GeBiSbS<sub>4</sub> [R3m]
functional: rev-vdW-DF2
crystal density: 5.526 g/cm^3
average nearest-neighbor distance: 2.580 angstrom
a-axis length: 3.532 angstrom
unit-cell parameter c: 44.36 angstrom
mean radius of the first coordination shell around the sulfur site: 2.912 angstrom

B20 AlPt
functional: GGA-PBEsol
crystal density: 12.78 g/cm^3
average nearest-neighbor distance: 2.597 angstrom
a-axis length: 4.868 angstrom
mean distance d<sub>avg</sub> of the 7 nearest atoms from the Al site: 2.605 angstrom
observed: density 12.8 g/cm³ (X-ray), a = 4.863 Å (FeSi type, powder XRD with LaB6 standard)